Na2MnGaF7 (P3121): theory against experiment

Volume. Measurements give 13.00 Å³/atom (diffraction). Calculations give 12.88 Å³/atom with r²SCAN+U.